Simulation summary

Ag2IrCl6 (R-3, no. 148)
functional: r²SCAN+rVV10
theoretical energy gap: 0.00 eV

PbPt2Te3 (P-3m1, no. 164)
functional: r²SCAN+rVV10
crystallographic density Dx: 10.54 g/cm³
formation energy with respect to competing phases: -8 meV per atom
cohesive energy Ec: 4.24 eV atom⁻¹
D(EF): 0.45 per eV per atom

CoPt4SnSe12 (C2/m, no. 12)
functional: r²SCAN+rVV10
enthalpy of formation: -0.42 eV atom⁻¹

UTa2B6 (P6/mmm, no. 191)
functional: r²SCAN
crystallographic density Dx: 12.53 g/cm³
formation energy with respect to competing phases: -49 meV per atom
cohesive energy Ec: 7.26 eV atom⁻¹
D(EF): 0.37 per eV per atom

LaMn2B6 (Immm)
functional: r²SCAN
magnetic moment per atom: 0.00 Bohr magnetons per atom

antifluorite rubidium oxide
functional: GGA-PBE
magnetic moment per atom: 0.00 Bohr magnetons per atom

Tl2PdI4 (P2_1/c, no. 14)
functional: r²SCAN+rVV10
crystallographic density Dx: 6.84 g/cm³
cohesive energy Ec: 2.64 eV atom⁻¹

gadolinium borate (P2_12_12_1, no. 19)
functional: GGA-PBE
average volume per atom: 10.8 Å^3/atom
lab value: GdBO3 (P63/mmc): volume 12.60 Å³/atom (diffraction)

lithium carbonate (Cmc2_1, no. 36)
functional: PBE0
magnetic moment per atom: 0.00 Bohr magnetons per atom

PuP (Fm-3m)
functional: r²SCAN
average volume per atom: 23.4 Å^3/atom
lab value: volume 22.71 Å³/atom (diffraction)

ordered MnSb0.5As0.5 (P-6m2, no. 187)
functional: r²SCAN
max. atomic moment: 3.84 Bohr magnetons
volume magnetization μ0M: 1.11 T
Fermi-level spin polarization magnitude: 5 %
magnetic energy difference ΔE = E_other − EFM (lowest-energy other order): 66 meV per magnetic atom

Ti6InBi (Pm-3, no. 200)
functional: GGA-PBE
enthalpy of formation: -0.12 eV atom⁻¹

Sc7Co2Te2 (Imm2), no spin
functional: r²SCAN
enthalpy of formation: -0.59 eV atom⁻¹

Mn5O8 (Imm2, no. 44)
functional: r²SCAN+U
crystallographic density Dx: 4.55 g/cm³
formation energy with respect to competing phases: 65 meV per atom
lab value: Mn5O8 (phase not stated): density 4.85 g/cm³ (293 K)

AgCrSe2 (R3m)
functional: r²SCAN+rVV10
crystallographic density Dx: 6.33 g/cm³
formation energy with respect to competing phases: 1 meV per atom
cohesive energy Ec: 3.65 eV atom⁻¹

TlAl3Se5 (R3m, no. 160)
functional: HSEsol
enthalpy of formation: -0.83 eV atom⁻¹

Na2Mg3C6Cl8 (P-3m1, no. 164)
functional: r²SCAN+rVV10
average volume per atom: 18.7 Å^3/atom

Co2F7 (C222_1, no. 20)
functional: r²SCAN+U
enthalpy of formation: -1.85 eV atom⁻¹

K6BiH2I (Fm-3m)
functional: r²SCAN+rVV10
crystallographic density Dx: 3.02 g/cm³
formation energy with respect to competing phases: -8 meV per atom
cohesive energy Ec: 2.09 eV atom⁻¹

Be5Al3B4 (I-42m, no. 121)
functional: GGA-PBE
bulk modulus K: 142 GPa

ZrMnRu2 (Fm-3m, no. 225)
functional: r²SCAN
crystallographic density Dx: 9.32 g/cm³
cohesive energy Ec: 5.75 eV atom⁻¹
D(EF): 0.668 per eV per atom

BeB2O4 (Ibam, no. 72)
functional: r²SCAN+rVV10
enthalpy of formation: -2.67 eV atom⁻¹

Fr3Sb2Cl9 (R3m, no. 160)
functional: HSE
theoretical Eg (direct): 3.96 eV

K2Cu3CoO6 (R-3m, no. 166)
functional: r²SCAN
average volume per atom: 14.5 Å^3/atom

Ra3Cr2WO9 (R-3m, no. 166)
functional: r²SCAN+U+rVV10
average volume per atom: 14.3 Å^3/atom

Cu(NO3)2 (C2/c)
functional: r²SCAN
average volume per atom: 14.8 Å^3/atom
lab value: Cu(NO3)2 (Pmn21): volume 12.92 Å³/atom (diffraction)

quadruple perovskite HoCu3Fe4O12
functional: r²SCAN+U
average volume per atom: 9.9 Å^3/atom
lab value: volume 9.78 Å³/atom (300 K, diffraction)

CaSc2F8 (C222, no. 21)
functional: HSE
average volume per atom: 19.8 Å^3/atom

Li2PSe3 (P-31m, no. 162)
functional: GGA-PBE
average volume per atom: 20.8 Å^3/atom

Ta2BTe2 (R-3m, no. 166)
functional: r²SCAN
average volume per atom: 21.3 Å^3/atom

Gd2B3 (Cmcm, no. 63)
functional: r²SCAN
crystallographic density Dx: 7.88 g/cm³
cohesive energy Ec: 5.76 eV atom⁻¹
D(EF): 0.41 per eV per atom

BaLa2ZnS5 (I4/mcm, no. 140)
functional: r²SCAN+rVV10
magnetic moment per atom: 0.00 Bohr magnetons per atom